formula  symmetry  system  functional  remark  result  measured
CsYHgF6  P312  +1% uniaxial strain along [0001]  hybrid DFT (HSE06)  -  calculated band gap 5.43 eV  -
NiCo$_2$Ga$_3$ intermetallic  P4/mmm, #123  -  PET-OMat-S (machine-learned potential)  -  volume 12.1 Å³ per atom  -
PbWO4  Cmcm  -  DFT (r2SCAN)  -  calculated band gap 1.58 eV  PbWO4 (I41/a): optical gap = 3.8 eV (Urbach fit of room-temperature absorption edge)
silver copper scandium selenide (AgCuSc$_2$Se$_4$)  I$\bar{4}$2m, #121  -  DFT-PBEsol  -  hole mass (harmonic mean over directions) 1.097 m_e  -
Ni$_3$Zn intermetallic  P4/mmm, #123  -  hybrid DFT (HSE06)  -  calculated band gap 0.00 eV  -
Ba$_2$ZrS$_2$Te$_2$  I4/mmm, #139  -  DFT-PBEsol  -  bulk modulus 50 GPa  -
indium copper oxide (In$_2$CuO$_4$)  P4/ncc, #130  -  SevenNet-0 (machine-learned potential)  not the ground state  lowest optical phonon at the zone centre (negative if imaginary) 72.82 cm⁻¹  -
K$_2$CuBi intermetallic  Cmcm, #63  -  hybrid DFT (HSE06)  -  calculated smallest direct gap 1.471 eV; hole mass (harmonic mean over directions) 1.155 m_e; shear modulus (Hill average) 8.04 GPa; Young's modulus (Hill average) 20.79 GPa; Poisson's ratio (Hill average) 0.293; longitudinal speed of sound in a polycrystal 2.563 km/s  -
silver indium ditelluride (AgInTe$_2$)  I$\bar{4}$2d, #122  (100) plane strained biaxially by -1.6%  GW (G0W0 from HSE06)  -  calculated smallest direct gap 1.101 eV  unstrained AgInTe2 (I-42d): smallest direct gap = 1.12 eV (300 K, absorption)
molybdenum vanadium telluride (MoVTe$_4$)  P$\bar{6}$m2, #187  -  TASK  -  largest spin moment on one atom 1.518 μB  -
CdHg2ZnS3Se  Pm  -  Stillinger-Weber (force field)  -  shear modulus (Hill average) 28.58 GPa; Young's modulus (Hill average) 75.02 GPa; highest zone-centre vibration of the computed cell 415.2 cm⁻¹; energy of mixing from Cd3ZnS3Se and Hg3ZnS3Se in the Pm structure -0.791 meV/atom; Poisson's ratio (Hill average) 0.312; longitudinal speed of sound in a polycrystal 4.039 km/s  -
VCo intermetallic  Pm$\bar{3}$m, #221  -  HSEsol  -  net moment 1.00 μB per atom  -